Relaxed structures from a DFT study of interstitial Mo in Sb2S3 (Pnma)

They can include metastable forms and reference structures, such as a clean host or a free molecule. Learned potentials proposed many of the starting structures, and made any amorphous part.

A periodic cell (MoS36Sb24, charge +4, net moment 2 μB), relaxed in HSE06 with forces of up to 0.14 eV/Å left:
61
Lattice="0 0 -11.2231 0 -11.4668 0 -11.522 0 0" pbc="T T T"
Sb -9.637 -7.004 -10.571
Sb -5.75 -7.03 -10.389
Sb -1.988 -7.047 -10.346
S -2.234 -1.2 -10.105
S -9.575 -1.462 -10.034
S -5.584 -1.276 -10.042
S -9.625 -9.298 -9.599
S -5.713 -9.368 -9.418
Sb -3.838 -2.895 -9.365
Mo -3.89 -10.994 -9.278
S -1.997 -9.355 -9.34
S -7.669 -6.401 -8.799
S -0.045 -6.384 -8.785
S -3.866 -6.275 -8.673
Sb -7.683 -2.451 -8.711
Sb -11.415 -2.451 -8.629
S -7.638 -0.434 -7.281
S -0.02 -0.401 -7.276
S -3.822 -0.432 -7.205
Sb -11.496 -8.288 -7.116
Sb -7.699 -8.276 -7.099
Sb -3.83 -8.2 -7.006
S -9.634 -3.27 -6.805
S -5.738 -3.37 -6.524
S -1.889 -3.325 -6.515
S -9.594 -7.118 -5.961
S -5.827 -7.11 -5.875
S -1.837 -7.117 -5.885
Sb -9.571 -1.046 -5.67
Sb -5.818 -1.176 -5.448
Sb -1.806 -1.135 -5.411
Sb -3.784 -4.435 -4.978
Sb -7.591 -4.551 -4.764
Sb -11.511 -4.537 -4.75
S -11.497 -9.976 -4.567
S -7.783 -9.984 -4.571
S -3.884 -9.84 -4.625
S -7.694 -2.258 -3.864
S -11.478 -2.257 -3.812
S -3.821 -2.275 -3.832
Sb -5.848 -8.808 -3.405
Sb -1.912 -8.812 -3.392
Sb -9.637 -8.894 -3.275
S -5.744 -5.158 -3.124
S -1.879 -5.156 -3.117
S -9.57 -5.13 -3.054
S -5.822 -10.995 -2.04
S -1.921 -10.988 -2.033
S -9.638 -10.952 -1.777
Sb -5.823 -3.165 -1.654
Sb -1.774 -3.153 -1.675
Sb -9.561 -3.199 -1.441
S -3.866 -8.036 -1.235
S -7.655 -8.106 -0.963
S -0.073 -8.11 -0.961
Sb -3.874 -10.356 -0.74
S -11.517 -4.226 -0.259
S -3.823 -4.241 -0.348
S -7.598 -4.243 -0.249
Sb -7.791 -10.359 -0.054
Sb -11.475 -10.339 -0.011

A periodic cell (MoS36Sb24, charge +3, net moment 3 μB), relaxed in HSE06:
61
Lattice="0 0 -11.2231 0 -11.4668 0 -11.522 0 0" pbc="T T T"
Sb -9.599 -6.974 -10.573
Sb -5.734 -7.027 -10.405
Sb -1.955 -7.009 -10.386
S -9.616 -1.425 -10.056
S -5.556 -1.287 -10.052
S -2.139 -1.285 -10.05
S -9.618 -9.275 -9.613
Mo -3.85 -10.957 -9.438
S -5.734 -9.316 -9.386
S -1.957 -9.316 -9.395
S -7.672 -6.389 -8.805
S -0.019 -6.38 -8.797
Sb -3.847 -2.666 -8.849
S -3.841 -6.271 -8.688
Sb -11.505 -2.411 -8.714
Sb -7.725 -2.417 -8.702
S -3.842 -0.638 -7.273
S -7.643 -0.422 -7.272
S -0.038 -0.421 -7.269
Sb -11.485 -8.284 -7.141
Sb -7.697 -8.288 -7.14
Sb -3.823 -8.222 -7.104
S -9.597 -3.279 -6.768
S -5.773 -3.39 -6.51
S -1.893 -3.387 -6.509
S -9.588 -7.113 -5.971
S -5.802 -7.14 -5.927
S -1.844 -7.138 -5.917
Sb -9.595 -1.091 -5.619
Sb -5.832 -1.176 -5.447
Sb -1.832 -1.175 -5.441
Sb -3.823 -4.488 -4.88
Sb -11.516 -4.538 -4.753
Sb -7.65 -4.542 -4.752
S -3.875 -9.871 -4.66
S -11.489 -9.968 -4.583
S -7.764 -9.972 -4.592
S -11.474 -2.252 -3.856
S -7.716 -2.258 -3.855
S -3.836 -2.296 -3.813
Sb -5.825 -8.799 -3.466
Sb -1.909 -8.799 -3.457
Sb -9.624 -8.89 -3.282
S -5.776 -5.176 -3.106
S -1.874 -5.169 -3.106
S -9.59 -5.141 -3.034
S -5.813 -10.97 -2.066
S -1.908 -10.97 -2.068
S -9.613 -10.938 -1.787
Sb -5.745 -3.218 -1.547
Sb -1.891 -3.217 -1.543
Sb -9.578 -3.207 -1.426
S -3.855 -7.966 -1.258
S -7.639 -8.084 -0.985
S -0.06 -8.086 -1.002
Sb -3.861 -10.294 -0.816
S -3.815 -4.288 -0.299
S -7.625 -4.261 -0.226
S -0.006 -4.258 -0.219
Sb -11.479 -10.313 -0.036
Sb -7.771 -10.325 -0.042

A periodic cell (MoS36Sb24, charge +2, net moment 2 μB), relaxed in HSE06:
61
Lattice="0 0 -11.2231 0 -11.4668 0 -11.522 0 0" pbc="T T T"
Sb -9.572 -6.963 -10.578
Sb -5.697 -7.031 -10.453
Sb -1.93 -7.037 -10.412
S -9.606 -1.401 -10.086
S -2.117 -1.298 -10.09
S -5.588 -1.297 -10.046
S -9.589 -9.272 -9.645
Mo -3.829 -10.954 -9.493
S -5.715 -9.317 -9.436
S -1.958 -9.28 -9.275
Sb -3.853 -2.661 -8.857
S -11.507 -6.381 -8.814
S -7.653 -6.393 -8.831
Sb -7.677 -2.421 -8.764
Sb -0.006 -2.387 -8.787
S -3.835 -6.284 -8.721
S -3.825 -0.644 -7.303
S -7.663 -0.455 -7.277
S -0.028 -0.44 -7.283
Sb -11.465 -8.292 -7.17
Sb -3.769 -8.271 -7.192
Sb -7.678 -8.278 -7.149
S -9.606 -3.342 -6.697
S -5.771 -3.412 -6.539
S -1.889 -3.4 -6.529
S -5.785 -7.172 -5.95
S -9.558 -7.1 -5.974
S -1.817 -7.158 -5.947
Sb -9.599 -1.143 -5.606
Sb -5.821 -1.193 -5.497
Sb -1.865 -1.173 -5.489
Sb -3.807 -4.521 -4.876
Sb -7.655 -4.556 -4.806
Sb -11.486 -4.541 -4.82
S -3.863 -9.898 -4.687
S -11.48 -9.976 -4.599
S -7.753 -9.979 -4.596
S -7.699 -2.278 -3.873
S -11.495 -2.29 -3.848
S -3.833 -2.314 -3.84
Sb -5.8 -8.805 -3.492
Sb -1.906 -8.826 -3.474
Sb -9.617 -8.892 -3.299
S -9.576 -5.161 -3.062
S -5.766 -5.183 -3.123
S -1.878 -5.192 -3.132
S -5.792 -10.961 -2.076
S -1.892 -10.983 -2.087
S -9.614 -10.937 -1.796
Sb -5.734 -3.228 -1.569
Sb -1.894 -3.236 -1.592
Sb -9.579 -3.214 -1.484
S -3.824 -7.973 -1.248
S -7.625 -8.083 -1.026
S -0.046 -8.083 -1.028
Sb -3.824 -10.319 -0.786
S -3.817 -4.293 -0.313
S 0 -4.252 -0.255
S -7.625 -4.252 -0.247
Sb -7.715 -10.324 -0.079
Sb -11.446 -10.296 -0.041

A periodic cell (MoS36Sb24, charge +1, net moment 1 μB), relaxed in HSE06:
61
Lattice="0 0 -11.2231 0 -11.4668 0 -11.522 0 0" pbc="T T T"
Sb -9.59 -7.004 -10.578
Sb -5.718 -6.97 -10.492
Sb -1.957 -7.003 -10.422
S -9.649 -1.397 -10.045
S -5.571 -1.22 -9.956
S -2.187 -1.208 -9.995
S -9.6 -9.296 -9.665
S -5.854 -9.325 -9.623
S -1.903 -9.34 -9.424
Mo -3.928 -10.733 -9.287
Sb -3.877 -2.659 -8.864
S -7.664 -6.405 -8.818
S -0.007 -6.36 -8.79
Sb -0.057 -2.359 -8.756
S -3.881 -6.56 -8.748
Sb -7.756 -2.419 -8.705
Sb -3.544 -8.728 -7.395
S -3.847 -0.676 -7.274
S -7.656 -0.444 -7.256
Sb -7.683 -8.346 -7.21
S -0.054 -0.432 -7.228
Sb -11.43 -8.164 -7.009
S -9.592 -3.305 -6.752
S -5.773 -3.422 -6.509
S -1.9 -3.406 -6.463
S -5.673 -7.497 -6.093
S -9.439 -7.102 -5.934
S -1.459 -6.945 -5.592
Sb -9.628 -1.147 -5.567
Sb -5.823 -1.183 -5.499
Sb -1.833 -1.178 -5.384
Sb -3.852 -4.521 -4.872
Sb -0.065 -4.602 -4.805
Sb -7.714 -4.571 -4.727
S -11.517 -9.991 -4.59
S -7.738 -10.032 -4.574
S -3.813 -10.011 -4.647
S -7.731 -2.285 -3.844
S -3.853 -2.319 -3.815
S -11.487 -2.235 -3.817
Sb -5.765 -8.811 -3.644
Sb -1.876 -8.777 -3.506
Sb -9.608 -8.921 -3.241
S -5.792 -5.176 -3.088
S -1.878 -5.121 -3.077
S -9.583 -5.188 -2.992
S -1.923 -10.969 -2.001
S -5.749 -10.93 -2
S -9.651 -11.002 -1.876
Sb -5.76 -3.191 -1.556
Sb -1.881 -3.135 -1.565
Sb -9.582 -3.207 -1.474
S -3.826 -7.899 -1.189
S -7.695 -8.111 -1.081
S -0.03 -8.104 -1.059
Sb -3.831 -10.234 -0.705
S -3.814 -4.219 -0.311
S -7.625 -4.217 -0.215
S -0.015 -4.2 -0.233
Sb -11.417 -10.355 -0.142
Sb -7.668 -10.333 -0.068

A periodic cell (MoS36Sb24), relaxed in HSE06 with forces of up to 0.12 eV/Å left:
61
Lattice="0 0 -11.2231 0 -11.4668 0 -11.522 0 0" pbc="T T T"
Sb -0.004 -10.087 -11.073
Sb -2.062 -6.876 -10.374
Sb -9.498 -6.83 -10.366
Sb -5.782 -6.569 -10.308
S -5.806 -1.541 -10.242
S -9.641 -1.415 -10.22
S -1.987 -1.426 -10.215
S -9.674 -9.128 -9.577
S -1.861 -9.128 -9.501
Sb -7.756 -2.586 -9.029
Sb -3.862 -2.609 -9.021
Sb -0.049 -2.501 -8.964
S -5.795 -9.86 -8.948
S -11.504 -6.203 -8.691
S -7.583 -6.273 -8.578
S -4.039 -6.238 -8.559
Mo -5.779 -8.002 -7.942
S -0.033 -0.496 -7.457
S -3.898 -0.652 -7.433
S -7.691 -0.642 -7.424
Sb -11.507 -8.136 -7.123
Sb -3.351 -9.078 -6.85
Sb -8.194 -9.046 -6.808
S -9.648 -3.406 -6.677
S -1.926 -3.403 -6.687
S -5.782 -3.473 -6.615
S -1.967 -7.165 -5.969
S -9.552 -7.13 -5.919
S -5.771 -6.949 -5.694
Sb -9.634 -1.165 -5.734
Sb -1.952 -1.155 -5.746
Sb -5.79 -1.243 -5.61
Sb -7.694 -4.544 -4.927
Sb -3.894 -4.54 -4.927
Sb -0.03 -4.52 -4.909
S -3.97 -9.855 -4.552
S -7.625 -9.829 -4.496
S -0.039 -9.896 -4.361
S -0.027 -2.268 -3.97
S -7.724 -2.259 -3.946
S -3.853 -2.257 -3.948
Sb -5.78 -8.293 -3.63
Sb -1.932 -8.767 -3.168
Sb -9.698 -8.722 -3.152
S -9.646 -5.144 -3.158
S -5.787 -5.073 -3.169
S -1.909 -5.145 -3.159
S -5.774 -10.764 -1.894
S -2.079 -10.851 -1.814
S -9.526 -10.822 -1.802
Sb -9.642 -3.157 -1.663
Sb -1.893 -3.164 -1.657
Sb -5.763 -3.077 -1.624
S -0.052 -7.933 -1.052
S -7.693 -7.888 -0.93
S -3.869 -7.903 -0.863
S -7.702 -4.205 -0.422
S -3.828 -4.223 -0.431
S -0.002 -4.235 -0.365
Sb -3.929 -10.265 -0.254
Sb -7.646 -10.227 -0.27

A periodic cell (MoS36Sb24, charge -1, net moment 1 μB), relaxed in HSE06:
61
Lattice="0 0 -11.2231 0 -11.4668 0 -11.522 0 0" pbc="T T T"
Sb -6.892 -10.06 -11.21
Sb -5.907 -6.821 -11.157
Sb -9.637 -6.928 -10.452
Sb -1.869 -6.946 -10.478
Mo -4.419 -8.956 -10.342
S -5.868 -1.53 -10.074
S -1.96 -1.485 -10.055
S -9.682 -1.418 -10.079
S -2.081 -9.262 -9.713
S -9.619 -9.2 -9.593
S -3.955 -6.707 -9.02
S -7.668 -6.35 -8.926
S -0.028 -6.242 -8.799
Sb -7.804 -2.57 -8.826
Sb -3.893 -2.584 -8.829
Sb -0.02 -2.543 -8.823
S -5.604 -9.69 -8.53
Sb -7.654 -8.211 -7.267
S -7.774 -0.594 -7.302
S -3.847 -0.628 -7.285
S -0.04 -0.568 -7.289
Sb -3.784 -8.362 -7.049
Sb -0.044 -8.145 -7.04
S -9.645 -3.432 -6.482
S -5.819 -3.434 -6.545
S -1.942 -3.444 -6.498
S -5.732 -7.116 -6.026
S -9.644 -7.048 -5.973
S -1.843 -6.929 -5.874
Sb -9.649 -1.162 -5.551
Sb -5.821 -1.192 -5.594
Sb -1.933 -1.194 -5.531
Sb -7.736 -4.528 -4.764
Sb -0.038 -4.544 -4.784
S -7.782 -9.971 -4.707
S -0.098 -9.914 -4.658
Sb -3.848 -4.525 -4.745
S -3.885 -9.917 -4.634
S -7.711 -2.282 -3.821
S -3.887 -2.272 -3.822
S -0.055 -2.276 -3.816
Sb -5.811 -8.865 -3.414
Sb -9.665 -8.993 -3.35
Sb -1.98 -8.87 -3.24
S -9.624 -5.136 -3.029
S -5.796 -5.119 -3.035
S -1.96 -5.11 -3.023
S -5.852 -11.073 -2.141
S -1.939 -11.009 -2.008
S -9.573 -10.971 -1.887
Sb -9.653 -3.11 -1.548
Sb -5.771 -3.117 -1.497
Sb -1.947 -3.109 -1.492
S -4.006 -7.923 -1.315
S -7.725 -8.025 -1.229
S -0.025 -8.12 -1.103
Sb -3.9 -11.308 -0.524
S -7.752 -4.17 -0.29
S -3.846 -4.205 -0.262
S -0.017 -4.215 -0.282
Sb -11.209 -10.332 -0.115

A periodic cell (MoS36Sb24, charge -2, net moment 2 μB), relaxed in HSE06:
61
Lattice="0 0 -11.2231 0 -11.4668 0 -11.522 0 0" pbc="T T T"
Sb -6.902 -9.995 -11.182
Sb -6.001 -6.777 -11.03
Sb -1.899 -6.991 -10.482
Sb -9.695 -6.942 -10.468
Mo -4.463 -8.899 -10.363
S -5.857 -1.545 -10.078
S -1.949 -1.523 -10.066
S -9.691 -1.428 -10.092
S -2.076 -9.261 -9.637
S -9.614 -9.195 -9.583
S -3.996 -6.68 -9.021
S -7.618 -6.399 -8.947
S -0.037 -6.239 -8.813
Sb -7.803 -2.571 -8.845
Sb -3.885 -2.614 -8.83
Sb -0.012 -2.573 -8.834
S -5.634 -9.697 -8.398
Sb -7.549 -8.312 -7.303
S -7.78 -0.601 -7.317
S -3.834 -0.64 -7.318
S -0.031 -0.587 -7.31
Sb -3.791 -8.375 -7.073
Sb -0.028 -8.127 -6.985
S -5.813 -3.436 -6.571
S -9.636 -3.44 -6.488
S -1.942 -3.448 -6.526
S -5.713 -7.132 -6.012
S -9.684 -6.99 -5.931
S -1.839 -6.9 -5.852
Sb -5.817 -1.184 -5.624
Sb -1.921 -1.196 -5.551
Sb -9.667 -1.164 -5.546
Sb -0.012 -4.572 -4.811
Sb -7.728 -4.536 -4.775
Sb -3.826 -4.538 -4.755
S -7.748 -10.018 -4.675
S -0.069 -9.949 -4.688
S -3.887 -9.901 -4.628
S -7.695 -2.278 -3.834
S -3.884 -2.268 -3.84
S -0.056 -2.275 -3.839
Sb -9.672 -9.019 -3.404
Sb -5.795 -8.859 -3.355
Sb -2.046 -8.844 -3.185
S -9.618 -5.117 -3.039
S -5.785 -5.117 -3.039
S -1.954 -5.098 -3.03
S -5.846 -11.074 -2.114
S -1.929 -10.993 -1.965
S -9.612 -10.973 -1.882
Sb -9.658 -3.077 -1.579
Sb -5.76 -3.112 -1.515
Sb -1.951 -3.091 -1.504
S -3.932 -7.96 -1.375
S -7.745 -7.988 -1.229
S -0.007 -8.085 -1.09
Sb -3.919 -11.295 -0.484
S -3.838 -4.213 -0.288
S -0.011 -4.199 -0.309
S -7.761 -4.14 -0.32
Sb -11.248 -10.313 -0.117

A periodic cell (MoS36Sb24, charge -3, net moment 1 μB), relaxed in HSE06:
61
Lattice="0 0 -11.2231 0 -11.4668 0 -11.522 0 0" pbc="T T T"
Sb -6.867 -9.956 -11.157
Sb -6.033 -6.76 -11.011
Sb -1.935 -6.983 -10.457
Sb -9.761 -6.949 -10.498
Mo -4.462 -8.821 -10.429
S -5.874 -1.548 -10.072
S -1.942 -1.536 -10.05
S -9.694 -1.416 -10.099
S -2.103 -9.257 -9.627
S -9.61 -9.182 -9.571
S -3.983 -6.651 -8.973
S -7.597 -6.382 -8.935
Sb -7.809 -2.584 -8.865
Sb -0.004 -2.609 -8.851
S -0.044 -6.237 -8.813
Sb -3.888 -2.628 -8.821
S -5.669 -9.67 -8.453
Sb -7.405 -8.276 -7.357
S -7.803 -0.618 -7.333
S -3.861 -0.642 -7.339
S -0.029 -0.621 -7.325
Sb -3.714 -8.341 -7.072
Sb -0.05 -8.152 -6.904
S -5.836 -3.441 -6.584
S -1.959 -3.444 -6.553
S -9.631 -3.469 -6.464
S -5.627 -7.135 -5.973
S -1.935 -6.9 -5.873
S -9.857 -6.933 -5.782
Sb -5.853 -1.18 -5.66
Sb -1.94 -1.209 -5.55
Sb -9.729 -1.139 -5.543
S -11.399 -10.051 -4.834
Sb -11.452 -4.61 -4.848
Sb -7.696 -4.53 -4.787
S -7.71 -10.067 -4.683
Sb -3.782 -4.538 -4.728
S -3.905 -9.96 -4.63
S -0.077 -2.258 -3.876
S -7.681 -2.291 -3.827
S -3.87 -2.261 -3.846
Sb -9.661 -9.048 -3.464
Sb -5.815 -8.926 -3.39
Sb -2.171 -8.881 -3.073
S -9.626 -5.089 -3.05
S -5.774 -5.124 -3.034
S -1.948 -5.106 -3.023
S -5.83 -11.102 -2.075
S -9.599 -10.981 -1.862
S -1.948 -10.995 -1.927
Sb -9.678 -3.031 -1.587
S -3.85 -7.924 -1.471
Sb -5.772 -3.114 -1.53
Sb -1.961 -3.107 -1.504
S -7.752 -7.959 -1.239
S -11.51 -8.072 -1.043
Sb -3.932 -11.21 -0.375
S -7.792 -4.128 -0.354
S -3.844 -4.217 -0.282
S -0.006 -4.203 -0.322
Sb -11.192 -10.31 -0.087

A periodic cell (MoS36Sb24, charge -4, net moment 2 μB), relaxed in HSE06:
61
Lattice="0 0 -11.2231 0 -11.4668 0 -11.522 0 0" pbc="T T T"
Sb -3.841 -10.199 -11.198
Sb -5.774 -6.851 -10.452
S -6.025 -1.397 -10.486
Sb -9.731 -6.83 -10.295
Sb -1.845 -5.862 -10.165
S -9.571 -1.388 -10.18
S -1.917 -1.347 -9.889
S -1.951 -9.238 -9.714
S -5.811 -9.145 -9.668
S -9.711 -9.154 -9.623
Sb -7.649 -2.667 -9.294
Sb -3.338 -3.515 -9.236
Sb -11.434 -2.602 -9.061
S -7.745 -6.26 -8.798
S -3.985 -6.232 -8.742
S -11.49 -6.177 -8.59
Mo -2.114 -11.056 -7.996
S -4.436 -0.219 -7.846
S -11.412 -0.519 -7.483
S -7.666 -0.69 -7.302
Sb -3.707 -9.113 -6.801
Sb -0.426 -9.034 -6.791
Sb -7.711 -8.189 -6.81
S -5.643 -3.486 -6.512
S -9.662 -3.443 -6.514
S -1.86 -3.404 -6.544
S -2.012 -7.362 -5.945
Sb -5.635 -1.091 -5.872
S -5.963 -6.906 -5.751
S -9.476 -6.973 -5.747
Sb -1.654 -1.025 -5.734
Sb -9.279 -1.282 -5.431
Sb -7.516 -4.891 -4.903
Sb -11.394 -4.613 -4.904
Sb -3.824 -4.474 -4.859
S -7.71 -9.91 -4.632
S -3.897 -10.123 -4.488
S -0.082 -10.088 -4.496
S -7.675 -2.28 -3.814
S -3.735 -2.306 -3.775
S -11.363 -2.469 -3.626
Sb -9.59 -8.844 -3.212
Sb -5.818 -8.831 -3.191
Sb -1.947 -8.886 -3.092
S -5.737 -5.118 -3.064
S -9.523 -5.273 -3.045
S -1.863 -5.186 -3.024
S -9.601 -10.961 -1.92
S -5.85 -10.926 -1.888
Sb -1.826 -3.05 -1.904
S -1.982 -10.973 -1.804
Sb -9.536 -3.145 -1.817
Sb -5.846 -2.969 -1.523
S -7.743 -8.054 -1.241
S -3.884 -8.072 -1.178
S -0.072 -8.097 -1.232
S -3.885 -4.144 -0.425
S -7.59 -4.285 -0.31
S -11.476 -4.025 -0.289
Sb -7.683 -10.302 -0.196
Sb -0.041 -10.209 -0.02

A periodic cell (MoS36Sb24, net moment 2 μB), relaxed in HSE06:
61
Lattice="0 0 -11.2231 0 -11.4668 0 -11.522 0 0" pbc="T T T"
Sb -0.081 -10.166 -11.141
Sb -2.271 -6.894 -10.358
Sb -5.909 -6.537 -10.395
Sb -9.643 -6.779 -10.271
S -5.762 -1.517 -10.259
S -9.603 -1.407 -10.23
S -1.927 -1.418 -10.203
S -9.706 -9.107 -9.593
S -1.911 -9.138 -9.464
S -5.868 -9.727 -9.233
Sb -7.708 -2.566 -9.044
Sb -3.826 -2.553 -8.983
Sb -0.003 -2.507 -8.972
S -11.495 -6.182 -8.637
S -7.675 -6.2 -8.602
S -4.098 -6.236 -8.625
Mo -5.961 -7.892 -8.002
S -11.492 -0.508 -7.451
S -7.644 -0.629 -7.435
S -3.849 -0.587 -7.42
Sb -11.487 -8.162 -7.118
Sb -8.23 -9.07 -6.796
Sb -3.56 -8.886 -6.806
S -9.584 -3.405 -6.664
S -1.891 -3.401 -6.709
S -5.733 -3.468 -6.633
S -1.984 -7.156 -6.001
S -9.564 -7.136 -5.919
Sb -9.579 -1.135 -5.77
S -5.597 -7.059 -5.72
Sb -1.897 -1.19 -5.699
Sb -5.731 -1.23 -5.629
Sb -3.874 -4.554 -4.931
Sb -11.518 -4.527 -4.908
Sb -7.682 -4.532 -4.933
S -3.941 -9.977 -4.59
S -7.617 -9.86 -4.489
S -0.053 -9.845 -4.398
S -3.809 -2.262 -3.958
S -0.004 -2.27 -3.986
S -7.665 -2.281 -3.939
Sb -5.728 -8.507 -3.557
S -1.869 -5.158 -3.163
S -9.614 -5.115 -3.172
S -5.738 -5.11 -3.177
Sb -1.875 -8.818 -3.061
Sb -9.719 -8.721 -3.091
S -9.584 -10.835 -1.813
S -5.768 -10.762 -1.814
S -2.04 -10.873 -1.744
Sb -1.86 -3.179 -1.656
Sb -9.614 -3.11 -1.672
Sb -5.717 -3.104 -1.653
S -0.087 -8.003 -1.133
S -7.698 -7.897 -0.997
S -3.961 -7.957 -0.763
S -7.68 -4.171 -0.454
S -11.472 -4.225 -0.373
S -3.778 -4.233 -0.417
Sb -7.702 -10.187 -0.209
Sb -4.014 -10.317 -0.036

A periodic cell (MoS36Sb24, charge -2), relaxed in HSE06:
61
Lattice="0 0 -11.2231 0 -11.4668 0 -11.522 0 0" pbc="T T T"
Sb -6.864 -9.993 -11.193
Sb -5.953 -6.777 -11.066
Sb -9.683 -6.961 -10.486
Mo -4.396 -8.872 -10.417
Sb -1.917 -6.932 -10.446
S -5.875 -1.533 -10.076
S -9.691 -1.423 -10.091
S -1.952 -1.516 -10.048
S -2.126 -9.267 -9.692
S -9.612 -9.196 -9.571
S -3.971 -6.695 -8.974
S -7.586 -6.376 -8.959
S -0.034 -6.256 -8.807
Sb -7.809 -2.573 -8.848
Sb -3.891 -2.603 -8.815
Sb -0.014 -2.576 -8.825
S -5.675 -9.668 -8.564
Sb -7.43 -8.283 -7.38
S -7.791 -0.607 -7.311
S -3.864 -0.621 -7.315
S -0.028 -0.585 -7.31
Sb -3.721 -8.339 -7.009
Sb -0.04 -8.135 -6.945
S -5.827 -3.438 -6.56
S -9.643 -3.449 -6.464
S -1.957 -3.438 -6.544
S -5.649 -7.138 -5.98
S -9.793 -6.976 -5.852
S -1.935 -6.918 -5.866
Sb -5.825 -1.19 -5.615
Sb -1.924 -1.199 -5.557
Sb -9.664 -1.153 -5.539
Sb -11.497 -4.572 -4.807
Sb -7.717 -4.532 -4.772
S -7.79 -10.043 -4.705
S -0.065 -9.96 -4.702
Sb -3.823 -4.525 -4.733
S -3.867 -9.951 -4.635
S -7.705 -2.283 -3.83
S -3.881 -2.255 -3.837
S -0.071 -2.272 -3.839
Sb -9.671 -9.01 -3.439
Sb -5.787 -8.907 -3.371
Sb -2.069 -8.899 -3.162
S -9.631 -5.109 -3.038
S -5.789 -5.116 -3.038
S -1.967 -5.113 -3.017
S -5.821 -11.104 -2.119
S -9.593 -10.967 -1.886
S -1.931 -11.01 -1.949
Sb -9.667 -3.063 -1.567
Sb -5.769 -3.105 -1.51
Sb -1.954 -3.11 -1.505
S -3.99 -7.949 -1.434
S -7.722 -7.972 -1.243
S -0.025 -8.092 -1.042
Sb -3.918 -11.255 -0.423
S -3.853 -4.213 -0.275
S -0.011 -4.209 -0.304
S -7.769 -4.145 -0.325
Sb -11.199 -10.334 -0.117

A periodic cell (MoS36Sb24, charge -1, net moment 3 μB), relaxed in HSE06:
61
Lattice="0 0 -11.2231 0 -11.4668 0 -11.522 0 0" pbc="T T T"
Sb -7.643 -10.186 -11.196
Sb -3.998 -10.222 -11.123
Sb -5.839 -6.509 -10.385
Sb -2.161 -6.872 -10.265
Sb -9.542 -6.801 -10.318
S -5.776 -1.52 -10.275
S -9.626 -1.42 -10.218
S -1.935 -1.427 -10.204
S -9.637 -9.1 -9.574
S -5.87 -9.698 -9.351
S -1.978 -9.104 -9.37
Sb -7.721 -2.576 -9.041
Sb -3.835 -2.563 -9.009
Sb -0.02 -2.524 -8.96
S -11.492 -6.202 -8.661
S -7.671 -6.138 -8.625
S -4.061 -6.137 -8.606
Mo -5.927 -7.792 -7.951
S -11.516 -0.518 -7.45
S -7.641 -0.635 -7.443
S -3.865 -0.603 -7.425
Sb -11.475 -8.186 -7.123
Sb -8.231 -9.074 -6.816
Sb -3.547 -8.872 -6.823
S -9.589 -3.401 -6.691
S -1.915 -3.413 -6.718
S -5.748 -3.483 -6.632
S -1.978 -7.155 -6.019
S -9.558 -7.127 -5.943
Sb -9.591 -1.141 -5.774
S -5.663 -7.015 -5.668
Sb -1.925 -1.198 -5.712
Sb -5.737 -1.249 -5.613
Sb -3.916 -4.609 -4.962
Sb -7.667 -4.571 -4.934
Sb -0.005 -4.528 -4.922
S -3.944 -9.96 -4.548
S -7.646 -9.9 -4.456
S -0.073 -9.801 -4.509
S -7.676 -2.29 -3.954
S -3.831 -2.286 -3.973
S -0.005 -2.27 -4.009
Sb -5.759 -8.623 -3.352
S -9.626 -5.117 -3.177
S -5.757 -5.104 -3.172
S -1.871 -5.149 -3.179
Sb -9.728 -8.778 -3.143
Sb -1.899 -8.822 -3.1
S -9.712 -10.864 -1.837
S -1.967 -10.885 -1.796
S -5.741 -10.744 -1.761
Sb -1.863 -3.163 -1.675
Sb -9.624 -3.108 -1.684
Sb -5.728 -3.075 -1.678
S -0.093 -7.999 -1.125
S -7.681 -7.945 -0.934
S -3.908 -7.938 -0.772
S -7.692 -4.163 -0.472
S -11.49 -4.223 -0.391
S -3.783 -4.206 -0.449
Sb -0.028 -10.251 -0.144

A periodic cell (MoS36Sb24, charge +6), relaxed in DD-RSH-CAM:
61
Lattice="0 0 -11.2231 0 -11.4668 0 -11.522 0 0" pbc="T T T"
Sb -3.977 -10.292 -11.17
Sb -11.428 -10.288 -11.135
Sb -1.922 -7.013 -10.571
Sb -9.588 -7.009 -10.497
Sb -5.783 -7.002 -10.488
S -9.599 -1.551 -10.099
S -5.782 -1.588 -10.122
S -1.94 -1.742 -9.936
S -9.632 -9.312 -9.575
S -5.766 -9.315 -9.602
S -1.938 -9.164 -9.453
Sb -11.308 -3.204 -9.385
Sb -4.071 -3.236 -9.384
S -7.688 -6.407 -8.81
S -11.47 -6.285 -8.85
S -3.926 -6.28 -8.845
Sb -7.686 -2.643 -8.837
Mo -1.931 -1.278 -7.636
S -0.077 -0.213 -7.45
S -3.743 -0.149 -7.441
S -7.674 -0.574 -7.344
Sb -3.821 -8.197 -7.15
Sb -0.01 -8.197 -7.176
Sb -7.683 -8.262 -7.04
S -1.936 -3.204 -6.655
S -9.675 -3.401 -6.562
S -5.66 -3.421 -6.571
S -1.913 -7.043 -5.981
S -9.59 -7.118 -5.901
S -5.772 -7.119 -5.895
Sb -9.473 -1.167 -5.585
Sb -5.859 -1.184 -5.604
Sb -7.664 -4.567 -5.002
Sb -11.436 -4.508 -4.795
Sb -3.895 -4.533 -4.777
S -0.113 -9.958 -4.678
S -3.8 -9.928 -4.666
S -7.707 -10.049 -4.564
Sb -1.903 -0.467 -4.429
S -7.657 -2.205 -4.014
S -3.795 -2.299 -3.65
S -0.025 -2.259 -3.674
Sb -1.95 -8.817 -3.258
Sb -9.586 -9.024 -3.197
Sb -5.816 -9.013 -3.207
S -9.557 -5.091 -3.17
S -5.796 -5.116 -3.167
S -1.906 -5.223 -3.054
S -1.942 -11.092 -2.086
S -9.669 -11.064 -1.775
S -5.734 -11.061 -1.784
Sb -1.921 -3.138 -1.833
Sb -9.469 -3.134 -1.552
Sb -5.868 -3.145 -1.564
S -7.715 -8.22 -1.185
S -3.814 -8.137 -1.079
S -0.058 -8.14 -1.061
S -7.672 -4.386 -0.352
S -11.364 -4.336 -0.406
S -3.947 -4.334 -0.415
Sb -7.7 -10.443 -0.143
